Compound, Symmetry, Case, Method, Remark, Result, experimental value
ordered Cs0.5Rb0.5ICl6, R-3m, -, SCAN, -, average volume per atom 31 Å³ per atom, -
YPtAg, -, "(010) film, about 14 Å thick (on the ordered crystal's own axes), with Nd for the outermost Y", r²SCAN, doubtful: the cell isn't fully relaxed, net spin moment 0.4 μB/atom, -
Ba2AgCu, P21/m, -, r2SCAN+rVV10, -, average volume per atom 34 Å³ per atom, -
Hf2IrPd, -, "(001) film, approximately 9 Å thick, indexed in the ordered unit cell, with Rh on the outermost Ir sites", HSE, -, theoretical electronic band gap 0.0 eV, -
MgAg2SnS4, P-42m, "Se substituting for S, 1 in 16", HSE, -, theoretical largest energy gap near the Fermi level 1.581 eV; theoretical gap between the highest occupied and lowest unoccupied levels 1.581 eV, -
Pd3NiCu2, P4/mmm, -, GGA-PBEsol, -, bulk modulus B 192 GPa, -
AgSn2, I4/mmm, -, HSE, -, DOS within ~0.4 eV of EF 0.356 states/eV per atom, -
GaGeSe, R-3m, -, HSE06+D3, -, theoretical electronic band gap 1.1 eV, -
Ba3LaTi4O12, P4/mmm, "neutral O monovacancy (V_O) (site 1 of 3), 40-atom host supercell", r²SCAN, -, DOS within ~0.4 eV of EF 0.281 states/eV per atom, -
MgLa2CoC, P4/mmm, "B substituting for C (B_C), 1 of 6 replaced", PET-OMAD-S (machine-learned potential), -, substitutional energy 0.5 eV, -
Pd6Au5In, Immm, "(001) surface, 6.2 Å film", r²SCAN, -, surface energy 1.3 J m⁻², -
V4Mo, -, "(0001) film, film thickness ~9 Å, {111}-oriented with respect to the parent cubic axes, Ta in place of the outermost V", LDA, -, DOS within ~0.2 eV of EF 1.534 states/eV per atom, -
WAlSe4, C2/m, -, SG4, -, average volume per atom 20 Å³ per atom, -
BaGaF5, C2/c, -, SevenNet-l3i5 (machine-learned potential), -, elastic Debye temperature θD 259.0 K, -
Fe6Al2B, P-62m, "neutral Al on the Fe site (Al_Fe) (14-fold site), 27-atom host supercell", r²SCAN, -, maximum atomic displacement in the host lattice 0.098 Å, -
BaPtGa3, -, "(100) film, ≈11 Å thick, Ga → In substitution at the outermost Ga sites", HSE, -, theoretical electronic band gap 0.0 eV, -
CsZn4P3, P4/mmm, "Ba substituting for Cs, 1 in 4", vdW-DF3-opt1, doubtful: it includes the strain energy of another functional's geometry, substitutional energy -0.8 eV, -
Ti4IrAu, P4/mmm, -, GGA-PBEsol, without LO-TO splitting, ω_max(Γ) 337 1/cm, -
NiAu, P4/nmm, -, GGA-PBEsol, -, average volume per atom 14 Å³ per atom, -
BaPdAs, P-6m2, "(11-20) surface, 6.5 Å film", rev-vdW-DF2, -, surface energy 0.9 J m⁻², -
perovskite manganese(II) titanate, -, -, PET-OMat-S (machine-learned potential), not the ground state, average volume per atom 11 Å³ per atom, MnTiO3 (R-3): volume = 10.89 Å³/atom (diffraction)
In7AsSb6, R3m, -, WC, -, DOS within ~0.4 eV of EF 0.072 states/eV per atom, -
FeRh6Pt, P4/mmm, "Os substituting for Fe (Os_Fe), 1 of 4 replaced", GGA-PBEsol, -, DOS within ~0.4 eV of EF 1.250 states/eV per atom; spin polarization P close to the Fermi level 1.60 %; net spin magnetization integrated over the cell 2.761 μ_B; maximum atom-resolved spin moment 2.818 μ_B, -
NbWTi2O8, Cmm2, -, GGA-PBEsol, -, DOS within ~0.4 eV of EF 0.572 states/eV per atom, -
KLiZnTe2, C2/m, "(110) face, 8.3 Å thick", TASK, -, EA 1.3 eV, -
Ga2SeS, R3m, "sheet, 4 layers", LDA, -, electron effective mass 0.39 m0, -
MgGa2Te4, R-3m, -, PET-MAD-S 1.6+D3(BJ) (machine-learned potential), -, ΔEf -0.6 eV atom⁻¹, -
La2Co2Si, R-3m, "neutral La self-interstitial (La_i), 35-atom host supercell", r²SCAN, -, maximum atomic displacement in the host lattice 0.763 Å, -
CaCu3Si2Ge2O12, C2/m, -, B3LYP, -, net spin moment 0.1 μB/atom, -
TiV3C2As2, Cm, -, HSE, "doubtful: the average over energy may be far from the value at the Fermi level itself, and can even change the other way", DOS within ~0.4 eV of EF 0.292 states/eV per atom, -
Cs2ZrSe3, Cmcm, "neutral interstitial O atom (O_i), 24-atom host supercell", HSE, -, theoretical largest energy gap near the Fermi level 2.346 eV; theoretical gap between the highest occupied and lowest unoccupied levels 2.346 eV, -
Ba4PtPdBr2, P2/m, "neutral Pd on the Br site (Pd_Br) (site 2 of 2), 32-atom host supercell", HSE, -, DOS within ~0.4 eV of EF 0.453 states/eV per atom, -